Calculated properties

[DSH] ZnCN2 (zinc carbodiimide) (R-3m): calculated band gap = 4.2 eV; vs experimental value: ZnCN2 (I-42d): band gap 4.32 eV (indirect gap)
[SCAN] B2CdO6Sr2 (C2/m): electron effective mass = 0.46 electron masses
[HSEsol] CsRb3S2 (P-4m2): bulk modulus = 18 GPa
[r²SCAN] WO3 (Pbcn), +1% uniaxial strain along [100] (remark: without LO-TO splitting): highest zone-center phonon = 1081 cm⁻¹
[vdW-DF2] Li2CrOF5 (Cm), on the lattice of Li2MoOF5: magnetic moment = 0.1 μB per atom
[PET-OMat-S (machine-learned potential)] AlAu2GaS4 (I-4) (remark: without LO-TO splitting): highest zone-center phonon = 408 cm⁻¹
[PBEsol] Al3B2P4Sb (R3m), on the lattice of Al3B2As4Sb: density of states within about 0.2 eV of the Fermi level = 0.153 states/eV per atom
[LDA] SScSeTl (P-6m2): volume = 23 Å³ per atom
[PET-OMat-S (machine-learned potential)] Ta3NbNi2 (Fmm2) (remark: without LO-TO splitting): highest zone-center phonon = 321 cm⁻¹
[HSE06] Cd3Zn2Te5 (R3m), +3% uniaxial strain along [11-20], other dimensions held: calculated band gap = 1.4 eV; vs experimental value: Zn0.40Cd0.60Te (alloy, F-43m): band gap 1.84 eV (film, 4.5 K, exciton photoluminescence plus binding energy)
[r²SCAN+rVV10] AlCu2Ni (I4/mmm): formation energy = -0.3 eV per atom
[B3PW91] Cs2AgCl (R3m): calculated band gap = 2.3 eV
[LDA] HfNa2S3SeZn (Cm) (remark: doubtful: it includes the strain energy of another functional's geometry): formation energy = -1.1 eV per atom
[PBEsol+U] calcite-type zinc(II) carbonate, -2% biaxial strain in the (11-20) plane: calculated smallest direct gap = 5.059 eV
[MACE-MPA-0 (machine-learned potential)] SrCuGe3 (I4mm): volume = 21 Å³ per atom
[PBEsol] Hf5ScRu4Ga2 (I4/mmm): bulk modulus = 166 GPa